Calculations on rhombohedral Ge9Si5 (R3m, #160) with r2SCAN+rVV10 (remark: doubtful: it includes the strain energy of another functional's geometry) yield a formation energy per atom of 0.02 eV/atom.
With LDA, we obtain for RbH (Pm-3m) a cell volume per atom of 20.1 Å3/atom. As measured, RbH (Fm-3m) has a volume of 27.50 Å³/atom (diffraction).